Computed values

We ran PBEsol on TiNb (Imma) and found that its volume is 17.0 Å³/atom.
When InGa2BP4 (R3m) ((0001)-plane biaxial strain: +1%) is calculated with GFN1-xTB (tight binding), the energy relative to the unstrained cell is 1.916 meV/atom and the mean in-plane stress, positive in tension is 1.466 GPa.
We ran HSE06 on L10 NiFe (P4/mmm) (+3% uniaxial strain along [100]) and found that its volume is 12.1 Å³/atom. Experimentally, unstrained NiFe (P4/mmm) has a volume of 11.49 Å³/atom (diffraction).
We ran HSE06 on Y2VCu3 (R-3m) and found that its calculated band gap is 0.00 eV.
We ran HSE06 on Rb2Ba2BiSb (P-4m2) and found that its volume is 50.5 Å³/atom.
When Co3V2O8 (P-1) is calculated with r2SCAN, the calculated band gap is 0.84 eV.
We ran PET-OMat-S (machine-learned potential) on In4Sn (C2/m) ((001)-plane biaxial strain: -0.75%) and found that its energy relative to the unstrained cell is 0.463 meV/atom and its mean in-plane stress, positive in tension is -0.357 GPa.
When Co2Ni2Ga3Hg (Fmmm) is calculated with PBEsol, the density of states within about 0.4 eV of the Fermi level is 0.618 states/eV per atom, the spin polarisation near the Fermi level is -9.73 %, the shear modulus (Hill average) is 46.46 GPa, the Young's modulus (Hill average) is 127.9 GPa, the highest zone-centre vibration of the computed cell is 282.0 cm⁻¹ and the largest spin moment on one atom is 0.672 μB.
We ran PBEsol on Li2Be2PAs (P-6m2) and found that its bulk modulus is 55 GPa.
We ran SCAN on Hf2SnAs3 (P-4m2) and found that its formation energy is -0.63 eV/atom.
When InSbSe3 (Cm) is calculated with r2SCAN+D3(BJ), the highest zone-centre vibration of the computed cell is 211.1 cm⁻¹.
When L12 Ag3In (uniaxial strain ∥ [111]: -1%) is calculated with BEEF-vdW (remark: doubtful: the k-mesh, or the interpolation on it, may be too coarse), the lowest optical phonon at the zone centre (negative if imaginary) is 82.84 cm⁻¹.